Calculations on Cd2OS (space group Cm) with HSE yield a shortest distance between two atoms of 2.186 Å.
With r²SCAN, we obtain for La3GaC (space group C2/m) a mean distance from C to its 6 nearest neighbours of 2.620 Å.
Calculations on SrLa7 (space group No. 71) with HSE yield a theoretical band gap of 0.00 eV.
With vdW-DF2, we obtain for BaSrAgSb (space group No. 216) a volume of 36.7 Å³ per atom.
With DD-RSH-CAM, we obtain for a Pb atom occupying a Si lattice site (Pb(Si)) in orthorhombic silicon disulfide (10% Pb substitution) a theoretical widest gap near the Fermi level of 3.602 eV and a theoretical gap between filled and empty levels of 3.602 eV.
Calculations on a (1 1 0)-oriented surface of Zr4AgZn (space group No. 123) (t_film = 9.2 Å) with r²SCAN+D3(BJ)-ATM yield a surface energy of 1.96 J/m².
Calculations on a sheet of Hf2Ti2Se7Te (space group Pm) (2 layers) with SCAN+rVV10 yield a density of states within about 0.2 eV of the Fermi level of 0.193 states/eV per atom.
With HSEsol, we obtain for a (0 0 1)-oriented surface of silver antimony sulfide (AgSbS2) (space group No. 13) (t_film = 16.2 Å) a theoretical smallest direct gap of 1.449 eV. In the lab, bulk AgSbS2 (miargyrite, monoclinic, Cc) shows a band gap of 1.72 eV (powder, diffuse reflectance spectroscopy).
Calculations on a neutral Rb interstitial in RbNaHgF6 (space group P312) (27-atom cell, from the pure elements) with GGA-PBEsol yield a formation energy of -5.11 eV.
Calculations on LaYNiCu (space group F-43m) with GGA-PBEsol yield a volume of 20.8 Å³ per atom.
With PET-OMat-S (machine-learned potential), we obtain for a neutral Cr vacancy in Ti3Cr2C2N3 (space group R-3m) (40-atom cell, from the pure elements) a formation energy of 2.38 eV.
With LDA+U, we obtain for an Al atom occupying a Li lattice site (Al(Li)) in alpha-lithium oxide (1-in-32 replacement) a theoretical widest gap near the Fermi level of 4.708 eV and a theoretical gap between filled and empty levels of 0.000 eV. Experiment gives undoped Li2O (Fm-3m) a band gap of 8.0 eV (single crystal).
With r²SCAN, we obtain for a (1 0 0)-oriented surface of Nb7Mo (space group No. 139) (t_film = 9.2 Å) a density of states within about 0.2 eV of the Fermi level of 1.127 states/eV per atom.
With GGA-PBEsol, we obtain for a Pd atom occupying a Ni lattice site (Pd(Ni)) in FeNiAu2 (space group No. 99) (1-in-8 replacement) a lattice constant a of 2.762 Å, a lattice constant c of 7.445 Å, a mean distance from the doped site to its 12 nearest neighbours of 2.695 Å and a change in volume per atom of 1.066 %.
With r²SCAN, we obtain for an As atom occupying a Te lattice site (As(Te)) (next to 1 Bi and 5 Sb) in a sheet of BiSb3Se4Te2 (1-in-4 replacement) a lattice constant a of 4.084 Å, a lattice constant b of 7.224 Å, a height between the outermost atoms of 7.294 Å, a mean distance from the doped site to its 6 nearest neighbours of 3.091 Å and a change in area per atom of -1.448 %.
With TASK, we obtain for a (0 0 1)-oriented surface of Mo2Rh2Pt5 (space group No. 12) (t_film = 15.6 Å) a density of states within about 0.2 eV of the Fermi level of 0.999 states/eV per atom.